Calculated properties

At the PBEsol level, HfSn2SiO8 [Cmm2] shows a softest optical mode frequency at q = 0 (negative if unstable) of 97.20 cm⁻¹, a mean electronic dielectric constant ε<sub>∞</sub> of 4.427 and an orientationally averaged refractive index in the long-wavelength limit of 2.104.
At the PBE level, Nb<sub>2</sub>LiNaO<sub>4</sub> [P-3m1] shows a formation enthalpy of -2.34 eV/atom.
At the HSE06 level, naquite (iron monosilicide) (remark: doubtful: the step to a band edge, which was taken from another method's bands, may not hold here) shows a calculated lowest direct bandgap of 1.428 eV. As measured, it has a smallest direct gap of 0.08 eV (single crystal, 4.2 K, infrared reflectivity and THz spectroscopy).
According to PBEsol, NiCoRu<sub>2</sub> [P2/m] has a density of states N(E) averaged over approximately E<sub>F</sub> ± 0.2 eV of 1.595 states/eV per atom, an average Fermi velocity of 2.321 10⁵ m/s, a spin polarisation of the electronic states near the Fermi level of -21.19 % and a largest on-site spin moment of 1.644 μB.
At the LDA level, Be3Cu [C2/m] (-3% biaxial strain in the (010) plane) shows an average volume per atom of 8.3 Å³/atom.
According to PBE+D3(BJ), ScLaTe<sub>3</sub> [P3m1] (remark: without LO-TO splitting) has a highest optical phonon frequency at Γ of 268 cm⁻¹.
At the PBEsol level, IrMgBaO<sub>4</sub> [I4mm] shows a calculated energy band gap of 0.00 eV.
According to PBEsol, Zn<sub>5</sub>Se<sub>3</sub>Te<sub>2</sub> [Imm2] (+2% uniaxial strain along [001]) has a calculated energy band gap of 0.71 eV.
According to PBE, HfZr3O8 [Pmm2] has an a-axis lattice constant of 3.617 Å, a length of lattice vector b of 7.233 Å, a cell length c of 5.278 Å, a mass density of 6.976 g/cm³, an average nearest-neighbor distance ⟨d<sub>NN</sub>⟩ of 2.075 Å and a shortest center-to-vertex distance in the O coordination polyhedron of 2.070 Å.
At the PBE+D3(BJ) level, Pt<sub>3</sub>Se<sub>4</sub>S<sub>2</sub> [R3] (+2% biaxial strain in the (0001) plane) shows a lattice strain perpendicular to the (0001) planes of -2.731 %.
At the CHGNet 0.3.0 (machine-learned potential) level, hafnium silicate [F-43m] (+1% biaxial strain in the (111) plane) shows an average volume per atom of 23.4 Å³/atom. Measurements on unstrained HfSiO4 (I41/amd) find a volume of 10.73 Å³/atom (diffraction).
According to LDA, AlTlSb<sub>2</sub> [P-4m2] has an average volume per atom of 32.2 Å³/atom.
At the PW91 level, HFeSe<sub>2</sub> [Pnnm] (+1.6% biaxial strain in the (001) plane) shows a total magnetic moment per atom of 0.26 μB per atom.
At the PBEsol level, Ni<sub>4</sub>Pd [R-3m] (spins ferromagnetic) shows an a-axis lattice constant of 2.547 Å, a cell length c of 30.47 Å, a mass density of 9.933 g/cm³ and an average nearest-neighbor distance ⟨d<sub>NN</sub>⟩ of 2.454 Å.
According to PBE, thortveitite-type Mg2As2O7 [C2/m] (+3% biaxial strain in the (010) plane) has an average volume per atom of 12.7 Å³/atom. Measurements on unstrained Mg2As2O7 (C2/m) find a volume of 11.77 Å³/atom (diffraction).
According to CHGNet 0.3.0 (machine-learned potential), calcite-type cobalt carbonate (-1.5% uniaxial strain along [0001]) (remark: without LO-TO splitting) has a highest optical phonon frequency at Γ of 1086 cm⁻¹.
At the SevenNet-l3i5 (machine-learned potential) level, Mg5Zn2O7 [R-3m] (+4.5% uniaxial strain along [11-20]) shows an E<sub>strain</sub> of 12.57 meV/atom and a longitudinal stress in uniaxial tension (+) or compression (−) of 8.901 GPa.
At the PBE level, Zn<sub>2</sub>MgO<sub>3</sub> [Imm2] (remark: doubtful) shows a harmonic mean of the directional hole effective masses of 0.662 mₑ.
At the PBE+D3(BJ) level, beryllium chloride [P-3m1] (remark: without LO-TO splitting) shows a highest optical phonon frequency at Γ of 528 cm⁻¹.
At the rev-vdW-DF2 level, SiSn [F-43m] shows an average volume per atom of 28.1 Å³/atom.
According to PBE, SnSi4C5 [P3m1] (-0.8% biaxial strain in the (0001) plane) has a calculated energy band gap of 0.51 eV.
According to rVV10, magnesium iodide [P4<sub>2</sub>/nmc] has an average volume per atom of 39.8 Å³/atom. In the lab, MgI2 (P-3m1) shows a volume of 34.18 Å³/atom (150 K, diffraction).
At the vdW-DF2 level, InAl2 [P-3m1] (remark: doubtful: the k-mesh, or the interpolation on it, may be too coarse) shows a density of states N(E) averaged over approximately E<sub>F</sub> ± 0.2 eV of 0.439 states/eV per atom.
At the PET-MAD-S 1.6 (machine-learned potential) level, Sr2LaTaAs4 [C2/m] (-0.5% uniaxial strain along [010]) shows an average volume per atom of 26.3 Å³/atom.